Simulation summary

crystal & symmetry & system & expt. & functional & remark & theoretical band gap [eV] \\
\hline
ordered SnS0.4Se0.2Te0.4 & C2/m & - & - & EV93 & - & 0.00 \\
Y2Zr2S7 & C2/m & - & - & DFT-r2SCAN & - & 1.96 \\
Ag3VSSe3 & R3m & - & - & DFT-HSE06 & - & 1.55 \\
MnFe5Tl4 & P4/mmm & - & - & HISS & doubtful: it relaxed to a cell whose proportions differ from the given one's by over 8% & 0.00 \\
ordered CdPbSe0.5Te1.5 & Fmm2 & on the lattice of Cd2Hg2SeTe3 & - & DFT-HSE06 & - & 0.42 \\
fcc Ar & Fm-3m & - & band gap = 14.16 eV (limit of the j=3/2 exciton series) & MGGAC & - & 10.63 \\
IrPd2NiSi4 & Pm & - & - & AM05 & - & 0.00 \\
hcp Al & - & +3.6% shear strain between [0001] and [11-20] & unstrained Al (phase not stated): band gap = 0 eV (a metal, no gap) & HSEsol & - & 0.00 \\
LiCa2AgCl6 & R3 & +1% biaxial strain in the (0001) plane & - & DFT-HSE06 & - & 5.25 \\
Ti2Mo2Ru & I4/mmm & -2.4% uniaxial strain along [100] & - & DFT-r2SCAN & - & 0.00 \\
inverse spinel Mg2TiO4 & Imma & - & - & DFT-HSE06 & - & 4.35 \\
ZrSn2Se6 & P-31m & - & - & HSE06+D3(BJ) & - & 0.74 \\
WSe2 & P-6m2 & -3% biaxial strain in the (0001) plane & unstrained WSe2 (layered bulk crystal, P63/mmc): band gap = 1.32 eV (scanning tunnelling spectroscopy) & HSE06+D3 & - & 1.57 \\
IrGe & F-43m & - & IrGe (phase not stated): band gap = 0 eV (a metal, no gap) & DFT-HSE06 & - & 0.00 \\
Mg2CdZn4O7 & R3m & -4.5% uniaxial strain along [0001] & - & DFT-HSE06 & - & 2.12 \\
Co2PtPdNi4 & Pmm2 & - & - & optB88-vdW+SOC & - & 0.00 \\